K4Ru2H7P4O18 (P21/c): theory against experiment

Volume. Calculations give 12.4 Å³/atom with DFT-r2SCAN and 11.97 Å³/atom with r2SCAN+rVV10. Measurements give 12.46 Å³/atom (diffraction).